BaCa2Zn3O3S3 (space group R3) | LC-ωPBE | K_0 75 GPa
Tl4I3Cl (space group Cm) | r²SCAN+rVV10 | mass per unit volume 7.019 g/cc | mean nearest-neighbour (NN) spacing 3.198 Å | unit-cell parameter a 8.907 Å | unit-cell parameter b 10.40 Å | unit cell dimension c 6.713 Å | lattice parameter β (conventional cell) 110.1 deg
Rb2PdAgF6 (space group Fm-3m) | r²SCAN+rVV10 | volume per atom 16.0 Å^3/atom
orthorhombic Ti2Au2InGa3 (space group Fmmm) | HSE06 hybrid DFT | volume per atom 16.8 Å^3/atom
β-cristobalite SiO2 (space group I-42d), -1% uniaxial strain along [110] | HSE06+BSE | binding energy of the lowest zero-momentum exciton 1.308 eV | refractive index at 589 nm including excitonic effects 1.539 [lab value: unstrained SiO2 (amorphous): refractive index 1.46 (glass); unstrained SiO2 (α-quartz, P3121): exciton binding energy 0.6 eV (single crystal, approximate, absorption edge minus first exciton peak)]
trigonal Ta2W3Ti4 (space group P-3m1) | MACE-MPA-0 (machine-learned potential) | enthalpy of formation 0.04 eV per atom
CaAl2O4 (space group P21/m) | HLE17 | calculated minimum direct energy gap 6.436 eV
cubic Be5Pd (space group F-43m) | MACE-MPA-0 (machine-learned potential) | volume per atom 8.9 Å^3/atom
RbNaMg2Sb2 (space group P4mm) | SG4 | K_0 19 GPa
CaAg5Ga (space group I-4m2) | GGA-PBEsol | K_0 87 GPa
cubic RbTaF6 (space group Fm-3m), +1% uniaxial strain along [001] | r²SCAN+D3(BJ)-ATM | volume per atom 26.2 Å^3/atom
Al4PAsSb2 (space group R3m), +1.2% shear strain between [1-100] and [11-20] | GGA-PBEsol (remark: without LO-TO splitting) | highest optical phonon frequency at Γ 415 cm-1
B11 TiAu | PBEsol+DMFT | largest lasting magnetic moment of any d shell in the paramagnetic regime 0.095 μB | largest instantaneous d-shell magnetic moment 1.659 μB | quasiparticle mass renormalization 1.155
Heusler ScPd2Sn (space group Fm-3m), +1% uniaxial strain along [001] | SCAN+rVV10 | volume per atom 17.2 Å^3/atom [lab value: unstrained ScPd2Sn (Fm-3m): volume 17.19 Å³/atom (diffraction)]
cubic LaPt4Pd (space group F-43m) | HSE06 hybrid DFT | VRH Poisson's ratio 0.325 | longitudinal acoustic velocity (polycrystalline average) 4.141 km/s | isotropic aggregate V_S 2.107 km/s | θ_D^el 267.8 K
cubic TiRuNiAl (space group F-43m) | r²SCAN+SOC (remark: doubtful: the average over energy may be far from the value at the Fermi level itself, and can even change the other way) | average DOS within approximately ±0.2 eV of the Fermi level 0.711 states/eV per atom